Calculated properties

As measured, CaAs (P-62m) has a volume of 26.39 Å³/atom (diffraction).
Q: What does MS-PBEl give for CaAs in P63/mmc (started as wurtzite)?
A: The V/N is 34.6 A^3/atom.